How well do first-principles methods describe Cs2HgSn3Se8 (P212121)?

Density: calculated: r²SCAN+rVV10 5.17 g/cm³ | expt.: 5.194 g/cm³ (orthorhombic, X-ray)
Volume: calculated: vdW-DF-cx 32.62 Å³/atom; DFT-HSE06 37.11 Å³/atom; r²SCAN0 35.2 Å³/atom; DFT (LDA) 30.7 Å³/atom; PBE0 36.95 Å³/atom; MS2 35.35 Å³/atom; r²SCAN+D4 34.19 Å³/atom; r²SCAN+D3 33.73 Å³/atom; DFT-r2SCAN 35.39 Å³/atom; DFT-PBEsol 32.85 Å³/atom; revPBE+D3 32.66 Å³/atom; r²SCAN+rVV10 33.37 Å³/atom; DFT-PBE 37.78 Å³/atom; rVV10 34.16 Å³/atom | expt.: 33.20 Å³/atom (293 K, diffraction)
Band gap: calculated: DFT-PBEsol 0.93 eV; vdW-DF3-opt2 0.80 eV; HSE06 with spin-orbit coupling, on the r²SCAN+rVV10 structure 1.79 eV; DFT-HSE06 2.19 eV; PBE0 2.85 eV; BEEF-vdW 1.19 eV; r²SCAN+D4 1.49 eV; DFT-PBE 1.20 eV; DFT-r2SCAN 1.54 eV; r²SCANh 2.13 eV; MS2 1.42 eV; HSE06, corrected for spin-orbit coupling 2.12 eV; GLLB-SC, on the r²SCAN+rVV10 structure 2.17 eV; revPBE+D3 0.98 eV | expt.: 1.96 eV (orthorhombic)